Calculations on Li2PbSn in Fm-3m, cubic with HSE06 hybrid DFT yield a calculated band-gap energy of 0.00 eV. With r2SCAN+D3(BJ), we obtain for HfTaSe3Te in Pm a heat of formation of -1.05 eV/atom. Calculations on a NiPZr2(010) slab in P21/m, monoclinic (5.5 Å slab) with MACE-MPA-0 (machine-learned potential) yield a γ_surf of 1.87 J/m². With PBE+D3(BJ), we obtain for a GaIn2P3(100) slab in I-4m2, tetragonal (6.1 Å slab) a CBM depth below vacuum of 4.66 eV. Calculations on MoTaW in Cmmm, orthorhombic with DFT (PBE) (remark: doubtful: it includes the strain energy of another functional's geometry) yield an E_mix (ref. W2Mo and Ta2Mo, both Fmmm) of -68.98 meV per atom. Calculations on a B2 TiZn(110) slab (13.1 Å slab) with DFT (PBE) yield a work function φ of 3.90 eV. Calculations on B1 NY with PET-OMat-S (machine-learned potential) yield a mean atomic volume of 14.7 Å³/atom. Experiment gives NY (Fm-3m) a volume of 14.65 Å³/atom (diffraction). With DFT-LDA, we obtain for Al5In2 in C2/m, monoclinic a mean atomic volume of 18.8 Å³/atom. With LAK, we obtain for HfSiO4 in Pmmm a directional harmonic mean hole mass ⟨1/m_h*⟩⁻¹ of 2.448 m₀. Calculations on the Pd_Rh defect in Ga4Li2PtRh in R-3m, rhombohedral (+2% (0001) biaxial strain ({111} of the parent cubic lattice), 25% Pd-doped) with DFT (PBE) yield a DOS within ~0.4 eV of E_F of 0.304 states/eV per atom. With PET-MAD-S 1.6 (machine-learned potential), we obtain for Hg2SSe in P3m1, trigonal a lowest ω_opt(Γ) (< 0 if imaginary) of 24.03 1/cm. With DFT (PBEsol), we obtain for RbKPtCl6 in F-43m a mean high-frequency relative permittivity of 3.397, an orientationally averaged refractive index in the long-wavelength limit of 1.843 and a Δn (n_e − n_o) of 0.000.